Relaxed structures from a DFT study of interstitial Ag in Nb2O5 (C2/c)

They can include metastable forms and reference structures, such as a clean host or a free molecule. Learned potentials proposed many of the starting structures, and made any amorphous part.

A periodic cell (AgNb20O50, charge +2, atomic moments summing to 0.9 μB), relaxed in r2SCAN with forces of up to 0.16 eV/Å left:
71
Lattice="6.3972 -7.3394 0.0298 -7.8231 -2.4465 5.3619 -4.9713 -7.3394 -5.4214" pbc="T T T"
Nb -0.735 -13.564 -4.162
Nb -3.563 -11.107 -4.072
O -5.347 -6.898 -4.067
Nb -3.563 -6.155 -4.065
O -1.762 -15.03 -3.403
O -1.75 -10.134 -3.402
O -4.231 -9.54 -2.913
O 2.126 -11.982 -2.818
O -0.729 -12.417 -2.663
O -7.096 -10.113 -2.531
O -0.726 -7.627 -2.485
O -3.215 -11.873 -2.041
O 3.182 -9.403 -2
O -3.254 -6.977 -1.997
O -6.066 -7.941 -1.523
Nb -4.23 -13.415 -1.377
Nb -1.446 -10.828 -1.444
Nb -7.96 -8.679 -1.417
Nb -4.23 -8.556 -1.391
Nb 2.099 -6.065 -1.363
O 0.335 -5.331 -1.383
O -6.001 -12.657 -1.327
Nb 2.196 -10.928 -1.331
O 0.365 -10.26 -1.329
Nb -1.443 -6.095 -1.323
Ag -6.59 -6.067 -0.92
O -2.474 -14.369 -0.689
O -8.847 -11.85 -0.707
O -2.433 -9.381 -0.693
O 3.934 -6.962 -0.69
O -2.411 -4.495 -0.707
O -4.978 -14.938 -0.186
O -4.952 -10.075 -0.228
O 1.399 -7.616 -0.224
O 1.401 -2.741 -0.174
O -4.8 -5.095 -0.066
O -1.41 -11.954 0.097
O -7.81 -14.398 0.163
O -7.799 -9.492 0.195
O -1.442 -7.039 0.228
O -1.406 -2.138 0.197
O -3.909 -12.581 0.691
O -10.341 -10.131 0.661
O -3.964 -7.714 0.689
O 2.429 -5.271 0.665
O -3.921 -2.764 0.684
O -6.752 -11.774 1.336
Nb -8.531 -11.034 1.323
Nb -4.974 -11.029 1.322
O -0.373 -9.331 1.339
Nb 1.396 -8.584 1.32
O -6.746 -6.819 1.298
O -0.366 -4.466 1.333
Nb -2.138 -3.707 1.317
Nb -2.146 -8.583 1.402
Nb -8.61 -6.166 1.366
Nb -4.876 -6.176 1.457
O -3.162 -10.14 2
O -9.577 -7.699 1.994
O -3.13 -5.246 2.05
O -5.689 -9.491 2.459
O 0.7 -7.069 2.517
O -5.71 -4.617 2.521
O -2.127 -7.595 2.923
O -8.515 -5.151 2.866
O -4.649 -6.964 3.395
O -4.688 -2.109 3.359
Nb -2.834 -10.956 4.042
O -1.073 -10.195 4.062
Nb -2.803 -6.032 4.089
Nb -5.73 -3.679 4.07

A periodic cell (AgNb20O50, charge +2, atomic moments summing to 0.9 μB), relaxed in r2SCAN with forces of up to 0.16 eV/Å left:
71
Lattice="6.3972 -7.3394 0.0298 -7.8231 -2.4465 5.3619 -4.9713 -7.3394 -5.4214" pbc="T T T"
Nb -3.548 -11.029 -4.07
O -5.32 -6.82 -4.093
Nb -0.786 -13.506 -3.995
Nb -3.45 -6.176 -3.934
O -1.754 -15.038 -3.368
O -1.736 -10.14 -3.392
O -4.263 -9.492 -2.933
O 2.113 -11.957 -2.841
O -0.692 -12.49 -2.496
O -7.124 -10.074 -2.515
O -0.701 -7.594 -2.468
O -3.215 -11.85 -2.029
O 3.136 -9.449 -2.003
O -3.223 -6.964 -1.996
Nb -4.201 -13.374 -1.361
O -6.032 -12.706 -1.359
Nb -7.84 -8.542 -1.352
Nb -4.298 -8.511 -1.393
O -6.062 -7.777 -1.413
Nb -1.408 -10.956 -1.349
Nb 2.092 -11.019 -1.292
O 0.353 -10.195 -1.33
Nb 2.167 -6.076 -1.346
Nb -1.377 -6.032 -1.302
O 0.396 -5.317 -1.298
O -2.411 -14.281 -0.707
O -8.83 -11.827 -0.723
O -2.463 -9.408 -0.719
O 3.923 -7.029 -0.659
O -2.45 -4.511 -0.677
O -4.998 -10.063 -0.254
O 1.419 -7.599 -0.156
O -4.997 -5.188 -0.204
O 1.445 -2.735 -0.198
O -4.8 -14.881 -0.066
O -7.807 -14.401 0.068
O -1.406 -11.924 0.197
O -7.839 -9.485 0.199
O -1.413 -7.058 0.193
O -1.402 -2.152 0.225
O -3.969 -7.718 0.635
O -3.921 -12.55 0.684
O -10.361 -10.16 0.659
O 2.488 -5.242 0.72
O -3.944 -2.791 0.691
Nb -2.161 -8.67 1.229
O -6.771 -11.778 1.309
Nb -5.002 -11.03 1.29
O -6.764 -6.913 1.304
Nb -8.535 -6.154 1.287
Nb -4.99 -6.214 1.32
Nb -8.542 -11.029 1.373
O -0.376 -9.345 1.354
Nb 1.408 -8.602 1.357
O -0.355 -4.435 1.365
Nb -2.134 -3.694 1.352
O -3.188 -10.137 1.988
O -9.527 -7.692 2.021
O -3.176 -5.241 1.989
O -5.697 -9.515 2.488
O -5.657 -4.648 2.479
O 0.7 -7.09 2.574
O -2.155 -7.524 2.728
O -8.522 -5.22 2.861
O -4.641 -6.98 3.351
O -4.68 -2.084 3.395
O -1.094 -10.387 3.898
Nb -2.872 -5.935 3.948
Nb -2.988 -11.125 4.004
Nb -5.656 -3.664 4
Ag -1.618 -8.514 4.502
